1. RbAg2AuS2 [C2/m], +1.6% isotropic strain within the (010) plane: r2SCAN+rVV10 volume 27.0 Å³/atom
2. AgSb3O6 [P2/m]: HSE06 volume 15.7 Å³/atom
3. CsNa2SbSe3S [Cm]: PET-OMat-S (machine-learned potential) volume 34.1 Å³/atom
4. FeRu2Co3Ga6 [C2/m]: r2SCAN+rVV10 volume 12.2 Å³/atom
5. CaCu2S2 [P-3m1]: rev-vdW-DF2 volume 17.2 Å³/atom
6. CsAgC2 [P42/mmc]: vdW-DF2 volume 32.0 Å³/atom
7. ditantalum nitride [P63/mmc]: TM volume 13.4 Å³/atom
8. Li2AcBSe2S2 [Fmm2]: r²SCAN volume 20.4 Å³/atom
9. CaBi2HfO6 [R3]: MN15 volume 14.6 Å³/atom
10. ScCoIr2B2 [Cccm]: r²SCAN volume 12.0 Å³/atom
11. HfRuCoGa [F-43m]: PBEsol volume 14.1 Å³/atom
12. SrMg3SnN4 [Cm], +2.25% isotropic strain within the (001) plane: r²SCAN volume 14.4 Å³/atom
13. Ca2CuAuGa [Cm]: PBEsol volume 21.2 Å³/atom
14. Zr3MoRu2Si3 [Amm2]: PBEsol volume 15.8 Å³/atom
15. InCuSb2 [Cmmm]: TM volume 23.8 Å³/atom
16. ordered Ga0.2Al0.8P0.2As0.8 [Imm2]: GFN1-xTB (tight binding) volume 21.9 Å³/atom
17. Tl3BiSe3 [R3m]: LDA volume 28.6 Å³/atom
18. InN [F-43m], at 5 GPa: AM05 volume 15.0 Å³/atom [lab value: InN (P63mc) at ambient pressure: volume = 15.39 Å³/atom (diffraction)]
19. magnesium cyanamide [R-3m], -1% isotropic strain within the (0001) plane: PBEsol volume 10.6 Å³/atom
20. YPdZn4 [R3m]: r²SCAN volume 16.6 Å³/atom
21. magnesium metaborate [C2/c]: PBEsol volume 7.9 Å³/atom
22. CdScSe2 [R-3m]: PBEsol volume 22.0 Å³/atom
23. NiPt [Pm-3m]: HISS volume 12.7 Å³/atom
24. TaNbW2C3 [R3m]: PBEsol volume 11.6 Å³/atom